Calculated properties

Task: estimate the PBEsol result for ordered In₀.₇₅Al₀.₂₅Sb₀.₇₅As₀.₂₅ (space group Cm) (under uniaxial strain of -1.5% in the [100] direction) (remark: without LO-TO splitting).
Answer: highest optical phonon frequency at Γ 322 1/cm

Task: estimate the r2SCAN result for InFe₂Mn (space group Fm3̄m) (remark: not the ground state).
Answer: electronic density of states near the Fermi level (within about 0.2 eV) 1.212 states/eV per atom, average electron speed at the Fermi level 2.302 10⁵ m/s, electron spin polarization in an energy window around EF -69.33 % and maximum local spin moment 3.291 Bohr magnetons

Q: What does GFN1-xTB (tight binding) give for PbGeSi₆ (space group Amm2)?
A: The Voigt–Reuss–Hill shear modulus is 29.44 GPa, the aggregate Young's modulus Y (VRH) is 76.21 GPa, the νH is 0.294, the longitudinal wave velocity of the polycrystalline aggregate is 5.161 km/s, the shear sound speed (polycrystalline) is 2.786 km/s and the Debye temperature (elastic) is 318.6 K.

Task: estimate the BLYP result for CdSrBaB₂O₆ (space group Cm).
Answer: electron band mass 0.48 m₀

Q: What does PBEsol give for MoCoRh5Ga (space group Pmmm)?
A: The electronic density of states near the Fermi level (within about 0.2 eV) is 0.769 states/eV per atom.

Task: estimate the PBEsol result for Li2Na2ZrS3Se (space group P1) (remark: doubtful: it relaxed to a cell whose proportions differ from the given one's by over 8%).
Answer: E_form -1.2 eV/atom

Task: estimate the r2SCAN result for ordered GaSe₀.₅S₀.₅ (space group P2/m) (remark: without LO-TO splitting).
Answer: highest optical phonon frequency at Γ 368 1/cm
When GaSe0.5S0.5 (alloy, layered hexagonal, P63/mmc) is measured, the highest zone-centre phonon is 340 cm⁻¹ (Raman spectroscopy).

Task: estimate the PBEsol result for Tl6MoO12 (space group R-3).
Answer: calculated energy gap 0.3 eV

Q: What does rev-vdW-DF2 give for Y4S4TeSe (space group C2/m)?
A: The mean atomic volume is 28 Å3/atom.

Q: What does r2SCAN give for Ga₂MgSe₂Te₂ (space group C2)?
A: The mean clamped-ion dielectric constant is 6.756 and the directionally averaged long-wavelength refractive index is 2.599.

Task: estimate the PBEsol result for ordered Sc₀.₅Al₀.₅N (space group C2/m).
Answer: E_form -1.7 eV/atom

Task: estimate the PBEsol result for InZn₂Sc (space group P4/mmm).
Answer: softest optical mode frequency at q = 0 (negative if unstable) 90.45 1/cm

Task: estimate the HISS+SOC result for CaRbSbI₆ (space group P312).
Answer: calculated Eg (direct) 3.080 eV

Task: estimate the r2SCAN result for barium metaphosphate (space group P3̄1m) (at the lattice parameters of RaP₂O₆).
Answer: calculated Eg (direct) 5.242 eV

Q: What does HSE12 give for Au₃RhV₄ (space group I4/mmm) (at the lattice parameters of Ta₄RhAu₃)?
A: The magnetization M is 1.3 μB per atom.

Task: estimate the MACE-MPA-0 (machine-learned potential) result for Ir₄Cu₃Ge₂ (space group P3̄m1).
Answer: E_form 0.0 eV/atom

Q: What does PBEsol give for Zn₃Hg₂MgTe₆ (space group P3m1)?
A: The C13 is 27.60 GPa, the C33 is 83.42 GPa, the C44 is 13.50 GPa, the νH is 0.332, the longitudinal wave velocity of the polycrystalline aggregate is 3.259 km/s and the shear sound speed (polycrystalline) is 1.636 km/s.

Q: What does PBEsol give for CuNa₂KO₂ (space group I4/mmm)?
A: The mean atomic volume is 16 Å3/atom.

Task: estimate the GLLB-SC result for Be3HgTe4 (space group P-43m) (+3% biaxial strain in the (110) plane, other dimensions held).
Answer: calculated Eg (direct) 1.496 eV

Task: estimate the B3PW91 result for ordered Mg₀.₄Zn₀.₆S (space group I4/mmm).
Answer: calculated Eg (direct) 2.559 eV

Q: What does rMS-RPBEl give for CuAg₂SbS₄ (space group I4̄2m)?
A: The electronic density of states near the Fermi level (within about 0.2 eV) is 0.060 states/eV per atom.

Task: estimate the PBEsol result for PdCuBa₄O₆ (space group C2/m).
Answer: mean atomic volume 17 Å3/atom

Q: What does PET-OMAD-S (machine-learned potential) give for SnAgBaNaTe₄ (space group I4̄) (remark: doubtful: the cell is unstable against strain in DFT)?
A: The Voigt–Reuss–Hill shear modulus is 6.63 GPa, the aggregate Young's modulus Y (VRH) is 18.30 GPa, the C11 is 47.19 GPa, the C12 is 26.81 GPa, the C13 is 15.86 GPa and the C33 is 28.87 GPa.

Q: What does PET-OMAD-S (machine-learned potential) give for Sn₂Cd₃Se₄Te (space group R3m)?
A: The E_form is -0.4 eV/atom.

Task: estimate the PET-OMAD-S (machine-learned potential) result for Nb₅TaC₃ (space group Cm).
Answer: shear sound speed (polycrystalline) 3.405 km/s and Debye temperature (elastic) 472.6 K

Q: What does OFR2 give for CaAg2Se2 (space group P-3m1)?
A: The mean atomic volume is 22 Å3/atom.

Q: What does LDA give for CsRbK2ZnP2 (space group R3m)?
A: The Debye temperature (elastic) is 158.9 K.

Q: What does SCAN give for pyrite-type silicon diarsenide (space group Pa3̄)?
A: The electronic density of states near the Fermi level (within about 0.4 eV) is 0.153 states/eV per atom.

Q: What does r2SCAN give for ordered KMgAs₀.₅P₀.₅ (space group P4mm) ((1+1) SL)?
A: The ρ is 2.497 g cm⁻³, the average nearest-neighbor distance is 2.915 Å, the lattice parameter along the a axis is 4.493 Å, the lattice parameter c is 7.666 Å, the avg. distance from P to its 4 NNs is 2.639 Å and the avg. distance from As to its 4 NNs is 2.694 Å.

Q: What does PET-MAD-S 1.6 (machine-learned potential) give for BaSF (space group C2/m) (remark: without LO-TO splitting)?
A: The highest optical phonon frequency at Γ is 484 1/cm.

Q: What does r2SCAN give for TaAl2 (space group Cmmm)?
A: The lattice parameter along the a axis is 3.912 Å, the unit-cell parameter b is 12.30 Å, the lattice parameter c is 3.968 Å, the ρ is 8.169 g cm⁻³ and the average nearest-neighbor distance is 2.721 Å.

Task: estimate the PBEsol result for Ba2LaNbO6 (space group C2/m) (+2% uniaxial strain along [100], other dimensions held) (remark: without LO-TO splitting).
Answer: highest optical phonon frequency at Γ 739 1/cm